| formula | space group | case | functional | result | measured |
|---|---|---|---|---|---|
| Li4AgInSi2 | R-3m | with the lattice vectors of Li4AgInGe2 | GGA-PBEsol | calculated band-gap energy 0.0 eV | - |
| ordered Hf0.25Zr0.75O2 | C2/m | - | GGA-PBE | crystallographic density Dx 6.168 g/cm3; nearest-neighbor distance averaged over all atoms 2.109 Å; cell parameter a 9.790 Å; cell length b 6.515 Å; c 4.897 Å; β (conventional cell) 90.06 ° | - |
| KAlHf2O6 | P4/mmm | - | r²SCAN | crystallographic density Dx 6.593 g/cm3; nearest-neighbor distance averaged over all atoms 2.151 Å; cell parameter a 4.035 Å; c 8.031 Å; average Al-site bond length (12 nearest neighbors) 2.667 Å | - |
| hexagonal-diamond germanium | P63/mmc | +3.6% shear deformation between [11-20] and [0001] | r²SCAN | min. optical phonon freq. at Γ (imag. as negative) 54.48 1/cm | - |
| Bi2GaInS6 | P-6m2 | -1.5% uniaxial deformation along [0001] | GGA-PBEsol | ΔE vs. the undeformed cell 0.860 meV per atom; uniaxial stress σ (positive in tension) -0.696 GPa | - |
| WTeSO9 | P3m1 | - | PET-MAD-S 1.6 (machine-learned potential) | min. optical phonon freq. at Γ (imag. as negative) -198.5 1/cm | - |
| GeC5 | P3m1 | +1.2% (0001) biaxial strain | GFN1-xTB (tight binding) | reciprocal of the direction-averaged inverse hole effective mass 0.745 m_0; ΔE vs. the undeformed cell 4.892 meV per atom; average in-plane stress (tensile positive) 8.422 GPa | - |
| bismuth trisulfide | Pnma | +2% uniaxial deformation along [010] | PBE+D3(BJ) | volume 24 Å³/atom | unstrained Bi2S3 (Pnma): volume 24.91 Å³/atom (diffraction) |